Computed values

At the HSE06 level, C11b Cr2Al (under biaxial strain of +0.8% in the (110) plane) shows a density of states within about 0.2 eV of the Fermi energy of 0.456 states/eV per atom, a mean carrier speed at the Fermi energy of 5.002 10⁵ m/s, a strain-induced change in total energy of 2.087 meV per atom and an average in-plane stress (tensile positive) of 3.385 GPa.
According to PET-OMat-S (machine-learned potential), MgTa3B8 (P6/mmm) has an elastic stiffness c44 of 136.5 GPa, a Poisson's ratio (Hill) of 0.211, a longitudinal sound velocity v_l (polycrystalline) of 6.983 km/s, a polycrystalline shear wave velocity of 4.225 km/s and a Debye characteristic temperature from elastic data of 660.5 K.
According to TM, Ir (Cmcm) has a V/N of 14 A^3/atom. In experiments on Ir (Fm-3m), the volume is 14.15 Å³/atom (diffraction).
According to r²SCAN, C54 TiGe2 (Fddd, orthorhombic) (-1% [001] uniaxial strain) has a distance from Ti to its farthest first-shell neighbor of 2.923 Å and a mean lateral strain ε_lat of 0.247 %.
At the LDA level, ordered In0.5Sc0.5BN2 (I-42m, tetragonal) (remark: doubtful: it includes the strain energy of another functional's geometry) shows a ΔH_f of -0.7 eV/atom.
According to HSE06, ordered MgSnP1.5As0.5 (C2, monoclinic) has a computed minimum direct band gap of 1.885 eV.
At the WC level, MnPdNi4 (F-43m, cubic) shows a density of states within about 0.2 eV of the Fermi energy of 1.233 states/eV per atom and a maximum site-projected spin moment of 3.673 μB.
According to MACE-MPA-0 (machine-learned potential), ordered Cd0.25Zn0.75S0.5Se0.5 (Amm2, orthorhombic) has a ΔH_f of -0.7 eV/atom.